Calculated properties

CoLa2LiO6 (space group R-3, #148) by r2SCAN+U → atomic volume 11.2 Å³ per atom
TcCrSr2O6 (space group Cmc21, #36) by r2SCAN+U → atomic volume 12.5 Å³ per atom
RbCsTe (space group F-43m, #216) by GGA-PBE → atomic volume 57.1 Å³ per atom
MgPdPtCu (space group I4/mmm) by r²SCAN → atomic volume 14.3 Å³ per atom
HfBaRb2Si2O8 (space group P-3m1, #164) by HSE → atomic volume 14.9 Å³ per atom
AlReMoGe3 (space group P4/nmm, #129) by GGA-PBE → atomic volume 15.0 Å³ per atom
BiYBa2O6 (space group R-3, #148) by r²SCAN → atomic volume 15.9 Å³ per atom; vs experiment: BiYBa2O6 (Fm-3m): volume 15.73 Å³/atom (diffraction)
RuBrCl7 (space group P-1, #2) by r2SCAN+rVV10 → atomic volume 26.8 Å³ per atom
Fe3Te (space group P-3m1, #164) by r²SCAN → atomic volume 17.5 Å³ per atom
Sr2Ir3Zn (space group P63/mmc) by r²SCAN → atomic volume 19.3 Å³ per atom
Th8Mo4O49P8 (space group P1, #1) by r2SCAN+U → atomic volume 19.0 Å³ per atom
AgNaI2 (space group Cmmm, #65) by r²SCAN → atomic volume 31.3 Å³ per atom